Calculated properties

formula  space group  system  method  volume [Å³/atom]  measured
Rh1 Ta1  Pmma, no. 51  -  PET-OMAD-S (machine-learned potential)  15.4  -
C₂₈H₂₄N₂O₄S₄  P1̄, no. 2  1 GPa  PET-MAD-S 1.6+D3(BJ) (machine-learned potential)  9.5  C28H24N2O4S4 (P-1) at ambient pressure: volume = 10.78 Å³/atom (296 K, diffraction)
Co1 Ir3 Mn4 Rh4 Si4  P4̄3m, no. 215  -  DFT-r2SCAN  13.0  -
Pb5 S1 Se2 Te2  Imm2, no. 44  [010] axis strained uniaxially by +1.5%  GFN1-xTB (tight binding)  27.6  -
Pb4CdS3Se2  R3m  -  DFT-r2SCAN  26.4  -
Ag5 As1 Sc1  P4/mmm, no. 123  (001) in-plane biaxial strain of +1%  DFT (LDA)  18.3  -
Au1 Ni1 Sn2  P2₁/m, no. 11  -  DFT-HSE06  18.9  -
C2 Cl4 N3 P1  Cmcm, no. 63  (010) in-plane biaxial strain of +0.75%  rVV10  19.2  -
GeSi7  R-3m  -  WC  20.7  -
Ca1 In1 La1 Te3  Cmcm, no. 63  -  PET-OMat-S (machine-learned potential)  40.8  -
Cd1 Cu1 Na1 S2  P3m1, no. 156  3 GPa  DFT-PBEsol  18.6  -
Cl6 Cs1 Na1 Rb1 Y1  F4̄3m, no. 216  -  DFT-PBEsol  29.9  -
2H-NbSe₂  -  [11̄00] axis strained uniaxially by +3%  rVV10  23.4  unstrained NbSe2 (P63/mmc): volume = 21.44 Å³/atom (diffraction)
AgAu3Ge  C2/c  -  DFT-HSE06  17.7  -
O1 Sc2 Zr1  P6₃/mmc, no. 194  -  OFR2  17.1  -
Ru2 V1 Zn1  Fm3̄m, no. 225  -  DFT-PBEsol  13.1  -
Cu1 Ge1 Sb1 Se1  R3m, no. 160  -  DFT-r2SCAN  24.5  -
Co1 In1 Ru1 Zr1  F4̄3m, no. 216  -  DFT-r2SCAN  16.0  -
Mg2 S1 Se1  P4̄m2, no. 115  [100] axis strained uniaxially by -3%  mBEEF  24.0  -
Hf3 Ir2 Ru4 Ti3  P4/mmm, no. 123  -  SevenNet-l3i5 (machine-learned potential)  16.2  -
Fe3 Rh1 Ta4  P4/mmm, no. 123  -  PET-OMat-S (machine-learned potential)  15.0  -
Ca2Ta2O7  Fd-3m  -1% uniaxial strain along [110]  PET-OMAD-S (machine-learned potential)  12.8  unstrained Ca2Ta2O7 (Fd-3m): volume = 12.67 Å³/atom (diffraction)
Ag5Si  Amm2  +1% uniaxial strain along [100]  PET-MAD-S 1.6 (machine-learned potential)  17.0  -
MgY2  I4/mmm  +2.25% biaxial strain in the (100) plane  DFT-r2SCAN  30.4  -